Simulation summary

crystal & space group & expt. & functional & remark & result \\
\hline
Na$_2$TaNbO$_6$ & P2$_1$, #4 & - & DFT-r2SCAN & - & volume 11.8 Å³ per atom \\
KNdRu$_4$P$_4$ & C2/m, #12 & - & DFT-r2SCAN & - & volume 17.9 Å³ per atom \\
PbNi$_2$F$_6$ & Fm-3m, #225 & - & DFT-PBE & - & density 5.74 g/cm³; energy above competing phases 53 meV/atom; cohesive energy 4.03 eV/atom \\
Nb$_2$IrB$_2$ & P4/mnc, #128 & - & DFT-PBE & - & net magnetic moment 0.00 μB per atom \\
Rb$_2$Se$_3$ & Cmc2$_1$, #36 & - & DFT-r2SCAN & - & electronic permittivity by r2SCAN 5.09 \\
KMgBi & P4/nmm & band gap = 0.02 eV (single crystal, 5.2 K, scanning tunnelling spectroscopy) & DFT-HSE06 & - & theoretical band gap 1.05 eV \\
ULi$_2$S$_3$ & C2/m & - & DFT-r2SCAN & - & theoretical band gap 0.00 eV \\
rock-salt ZrN & - & - & DFT-r2SCAN & - & spin polarisation of the current, negative for the minority spin 0.0 % \\
Ta$_4$BeSi & P4/nbm, #125 & - & DFT-PBE & - & density 13.53 g/cm³; cohesive energy 7.26 eV/atom; states at Fermi level 0.51 per eV per atom \\
SrPtF$_6$ & R-3, #148 & - & DFT-r2SCAN & - & volume 15.7 Å³ per atom \\
Ho$_5$Pd$_2$Bi & I4/mcm, #140 & - & DFT-r2SCAN & - & volume 25.5 Å³ per atom \\
MnTiF$_5$ & P-1, #2 & - & DFT-r2SCAN & - & largest atomic moment 4.14 μB; magnetisation 0.00 T; lead of parallel spins over the best other order -8 meV per magnetic atom \\
Mg$_3$TeS$_2$ & Cmc2$_1$, #36 & - & DFT-r2SCAN & - & density 2.83 g/cm³; energy above competing phases 36 meV/atom; cohesive energy 3.65 eV/atom \\
CaIrAl$_4$Si$_2$ & P4/mmm, #123 & - & DFT-r2SCAN & - & net magnetic moment 0.00 μB per atom \\
CsFe(CO$_3$)$_2$ & R-3c, #167 & - & DFT-r2SCAN & - & largest atomic moment 3.96 μB; magnetisation 0.00 T; lead of parallel spins over the best other order -31 meV per magnetic atom \\
DyRh3B2 & P6/mmm & - & DFT-PBE & - & volume 13.2 Å³ per atom \\
Ti4Fe9Ga3 & Pm-3m & - & DFT-PBE & - & largest atomic moment 2.26 μB; magnetisation 0.00 T; size of the spin polarisation at Fermi level 0.0 %; lead of parallel spins over the best other order -105.7 meV per magnetic atom \\
Ce3Ta2N6 & I4/mmm & - & DFT-r2SCAN & - & formation energy -1.62 eV per atom \\
SnO & P6$_3$cm, #185 & SnO (P4/nmm): band gap = 0.7 eV & optB86b-vdW & - & theoretical band gap 0.79 eV \\
GaOI & Pca2$_1$, #29 & - & r2SCAN+D4 & - & net magnetic moment 0.00 μB per atom \\
GdMgIn & P6$_3$/mmc, #194 & - & DFT-r2SCAN & the magnetic order is undecided & largest atomic moment 7.37 μB; magnetisation 1.17 T; size of the spin polarisation at Fermi level 15 %; lead of parallel spins over the best other order 1 meV per magnetic atom \\
double perovskite Ba$_2$InTaO$_6$ & - & - & DFT-r2SCAN & - & bulk modulus 160 GPa \\
Li$_5$Fe$_2$O$_7$ & C2/c, #15 & - & r2SCAN+U & - & theoretical band gap 0.68 eV \\
CsKTa$_2$Se$_6$ & Cm, #8 & - & r2SCAN+rVV10 & - & volume 28.9 Å³ per atom \\
Pb2InTaO6 & R3 & - & r2SCANh & - & theoretical band gap 4.04 eV \\
La$_4$Sn$_2$BrCl$_3$ & P-3m1, #164 & - & DFT-HSE06 & - & theoretical band gap 0.60 eV \\
K$_2$MgH$_4$ & I4/mmm, #139 & volume = 15.82 Å³/atom (diffraction) & DFT-HSE06 & - & volume 15.7 Å³ per atom \\
YScSi$_3$ & Pmmn, #59 & - & DFT-r2SCAN & - & volume 19.4 Å³ per atom \\
L12 CoPd$_3$ & - & - & DFT-r2SCAN & - & volume 14.2 Å³ per atom \\
Ag$_2$Ba$_7$Sr$_2$Se$_8$ & R-3m, #166 & - & DFT-PBE & - & formation energy -1.78 eV per atom \\
FeAuF$_6$ & I4/m, #87 & - & r2SCAN+U & - & volume 15.3 Å³ per atom \\
RbTaF6 & R-3 & - & DFT-HSE06 & - & theoretical least direct gap 8.63 eV \\